Computed values

GGA-PBE gives CuAl₃ (11-20) (R-3m) (8.5 Å film) a DOS within ~0.2 eV of EF of 0.332 states/eV per atom.
r²SCAN predicts that a neutral vanadium vacancy defect (Va_V) in C15 TaV₂ (Fd-3m) (24-atom cell) has a mean outward relaxation of the nearest neighbours around the defect of -0.142 Å and a maximum host-atom displacement Δr_max of 0.164 Å.
GGA-PBE gives GaAlN₂ (Pmn2₁) an a-axis lattice constant of 3.171 Å, a unit-cell parameter b of 5.495 Å, a c lattice constant of 5.135 Å, a ρ_calc of 4.628 g cm⁻³, an average nearest-neighbour interatomic distance of 1.915 Å and a shortest interatomic contact of 1.896 Å.
PET-OMat-S (machine-learned potential) predicts that Ni₂CuAu₅ (P2/m) has a volume of 15.6 Å³ per atom.
optB88-vdW gives a W atom occupying a Nb lattice site (W_Nb) in YNbSe₄ (P2/m) (1 in 4) (remark: doubtful: it includes the strain energy of another functional's geometry) a substitutional energy of 1.88 eV.
HSE06 gives PbSnTe₂ (R-3m) a calculated direct band gap of 0.744 eV.
LDA gives A-type lutetium sesquioxide (0001) (P-3m1) (11.4 Å film) an ionisation energy of 6.79 eV.
HSE06 predicts that a 2D sheet of BiSbTe₃ (R3m) (3 layers) (remark: doubtful) has an electron affinity of 4.29 eV.
GGA-PBEsol predicts that ZrMo₂WTe₈ (Pm) (remark: doubtful: it includes the strain energy of another functional's geometry) has a formation energy from the elements of -0.29 eV per atom.
r²SCAN gives Si2GeC (P-4m2) a DOS within ~0.4 eV of EF of 0.152 states/eV per atom.
PET-OMat-S (machine-learned potential) gives a Fe atom occupying a Cu lattice site (Fe_Cu) in AlCu (R-3m) (1 in 16) a substitutional energy of 0.15 eV.
GGA-PBE gives a Ga atom occupying a Si lattice site (Ga_Si) in MnP-type nickel monosilicide (Pnma) (1 in 16) a substitutional energy of 0.24 eV.
GGA-PBE predicts that Ti₃Co₃Ge₂Si (P-6) has a DOS within ~0.4 eV of EF of 0.744 states/eV per atom.
r²SCAN gives a neutral Ge-on-Sn antisite (next to 3 Ge and 1 Sn) in Ge2Sn3 (C2/m) (30-atom cell) a mean outward relaxation of the nearest neighbours around the defect of -0.134 Å and a maximum host-atom displacement Δr_max of 0.156 Å.
r2SCAN0 gives Si3GeC2O2S2 (P1) (remark: doubtful: it includes the strain energy of another functional's geometry) a mixing energy relative to Ge₂COS and Si₂COS in the Cc structure of 2.717 meV/atom.
HSE06@PBE gives NaLaCd₄P₄ (100) (P2/m) (14.0 Å film) a calculated direct band gap of 1.629 eV.
GGA-PBEsol predicts that the (010) surface of Ta4WC5 (Immm) (8.8 Å film) has a surface formation energy of 1.80 J/m2.
GGA-PBEsol predicts that the (110) surface of HgMgS2 (P4/mmm) (5.3 Å film) has an average nearest-neighbour interatomic distance of 2.592 Å, a height difference between the highest and lowest nuclei in the film of 3.031 Å and a shortest interatomic contact of 2.496 Å.
PET-MAD-S 1.6 (machine-learned potential) gives Ta₃MoWC₅ (Imm2) a formation energy from the elements of -0.38 eV per atom.
GGA-PBE predicts that C54-titanium disilicide (010) (4.1 Å film) has a surface formation energy of 1.90 J/m2.
r²SCAN predicts that MoWO4Cl4 (Pm) (remark: doubtful: it includes the strain energy of another functional's geometry) has a formation energy from the elements of -1.71 eV per atom.
LDA predicts that Mo₂S₃Se (Pmn2₁) has a calculated widest DOS gap near the Fermi level EF of 0.685 eV and a calculated E_gap (HOMO-LUMO) of 0.685 eV. When Mo2S3Se (alloy, P63/mmc) is measured, the optical gap is 1.79 eV (1 layer, photoluminescence).
GGA-PBEsol gives TiV3Pd4Si4 (Pm) a DOS within ~0.4 eV of EF of 0.713 states/eV per atom, a spin polarization P close to the Fermi level of 20.49 % and a maximum site-projected spin moment of 0.792 Bohr magnetons.
r²SCAN gives wurtzite SiGe (11-20) (5.9 Å film, hydrogen-capped) an ionisation energy of 5.23 eV.